Simulation summary

Formula  Symmetry  Case  Functional  Remark  Volume [Å³ per atom]  expt.
orthorhombic Ta3V2  Fmmm, orthorhombic  -  DFT-LDA  -  15  -
tetragonal C2HgN2  I-42d, tetragonal  -  r2SCAN+D3(BJ)  -  20  volume = 20.64 Å³/atom (diffraction)
Ba2SeS  P4/mmm  -  MACE-MPA-0 (machine-learned potential)  -  35  -
orthorhombic HgPb2Sn2Te5  Imm2, orthorhombic  -  PET-OMAD-S (machine-learned potential)  -  31  -
T′-La2CuO4  I4/mmm, tetragonal  +3% (110) biaxial strain  DFT-LDA  -  14  unstrained La2CuO4 (Cmce): volume = 13.58 Å³/atom (diffraction)
orthorhombic Sr4Au4As3P  Imm2, orthorhombic  -1.5% (001) biaxial strain  HSE  -  26  -
monoclinic Al4N3As  Cm, monoclinic  -  r²SCAN  -  13  -
A15 Mo3Ir  -  -2% axial strain in the [111] direction  HSE  -  15  -
trigonal SnTiS2Se2  P3m1, trigonal  P = 8 GPa  r2SCAN+rVV10  -  20  -
tetragonal LaScPt2Zn  I-4m2, tetragonal  -  HISS  -  21  -
rhombohedral La2NiGa  R3m, rhombohedral  -  MACE-MPA-0 (machine-learned potential)  doubtful: it relaxed to a cell whose proportions differ from the given one's by over 8%  24  -
orthorhombic Zr2TiNb6  Fmmm, orthorhombic  P = 6 GPa  r2SCAN+D3(BJ)  -  18  -